{"formula": "Mn2Pd3Au3", "sg": "Pmmm, no. 47", "xc": "r2SCAN", "cell volume per atom [Å³ per atom]": 15.8}
{"formula": "V11Co", "sg": "Immm, no. 71", "case": "under uniaxial strain of +1.2% in the [001] direction", "xc": "r2SCAN", "cell volume per atom [Å³ per atom]": 12.9}
{"formula": "Ni2AgCu2Al5", "sg": "C2/m, no. 12", "case": "+1.2% isotropic strain within the (010) plane", "xc": "PBEsol", "cell volume per atom [Å³ per atom]": 14.1}
{"formula": "Ca3SeO6", "sg": "R-3", "xc": "r2SCAN", "cell volume per atom [Å³ per atom]": 12.3}
{"formula": "PtSSe", "sg": "I212121, no. 24", "xc": "optB88-vdW", "density of electronic states g(E) within roughly 0.2 eV on either side of the Fermi level [states/eV per atom]": 0.664}
{"formula": "YLiO2", "sg": "P63/mmc, no. 194", "lab value": "YLiO2 (P21/c): volume = 12.87 Å³/atom (diffraction)", "xc": "PBEsol", "cell volume per atom [Å³ per atom]": 14.8}
{"formula": "Nb3Al2", "sg": "P4/mbm, no. 127", "case": "P = 10 GPa", "xc": "MS-PBEl", "density of electronic states g(E) within roughly 0.2 eV on either side of the Fermi level [states/eV per atom]": 0.373}
{"formula": "C5H5BrClN", "sg": "Pca21, no. 29", "xc": "LDA", "remark": "doubtful", "harmonic mean of the directional hole effective masses [m₀]": 4.286}
{"formula": "Ta3Ru4Ti", "sg": "I4/mmm", "xc": "r2SCAN+rVV10+SOC", "formation energy from the elements [eV/atom]": -0.48}
{"formula": "La3RuGa", "sg": "Fmmm", "xc": "r2SCAN", "unit cell dimension a [angstrom]": 6.756, "length of lattice vector b [angstrom]": 9.567, "lattice constant c [angstrom]": 16.34, "theoretical density [g/cm³]": 7.387, "average nearest-neighbour interatomic distance [angstrom]": 2.929}
{"formula": "BaZrSnO5", "sg": "C2/c, no. 15", "xc": "HSE06", "calculated band gap [eV]": 4.20}
{"formula": "Ru3Co4Sn2", "sg": "P-3m1, no. 164", "xc": "optB86b-vdW", "remark": "not the ground state; doubtful: it includes the strain energy of another functional's geometry", "formation energy from the elements [eV/atom]": 0.23}
{"formula": "NbPtS2Se2", "sg": "Pm, no. 6", "xc": "OFR2", "density of electronic states g(E) within roughly 0.2 eV on either side of the Fermi level [states/eV per atom]": 0.526}
{"formula": "FePtNi3", "sg": "Cmcm, no. 63", "xc": "PET-OMat-S (machine-learned potential)", "lowest zone-center optical phonon frequency (negative if imaginary) [cm-1]": 87.64}
{"formula": "ScPbIO6", "sg": "P312, no. 149", "xc": "QSGW", "calculated band gap [eV]": 4.92}
{"formula": "ordered Zn0.5Cd0.5O2", "sg": "P21/c, no. 14", "xc": "BLYP", "calculated band gap [eV]": 1.72}